[PBEsol] TiSi₂C₃ (I4̄m2, No. 119), -1% (001) biaxial strain (remark: without LO-TO splitting): highest zone-center phonon frequency = 837 cm-1
[PET-OMat-S (machine-learned potential)] Ti (P6/mmm, No. 191), pressurized to 12 GPa (remark: without LO-TO splitting): highest zone-center phonon frequency = 238 cm-1
[SevenNet-0 (machine-learned potential)] HfSiC₂ (P3m1, No. 156) (remark: without LO-TO splitting): highest zone-center phonon frequency = 787 cm-1
[LDA] sphalerite (ZnS), +1.2% (001) biaxial strain (remark: without LO-TO splitting): highest zone-center phonon frequency = 292 cm-1; vs observed: unstrained ZnS (F-43m): highest zone-centre phonon = 278 cm⁻¹ (at 16 K, by Raman scattering)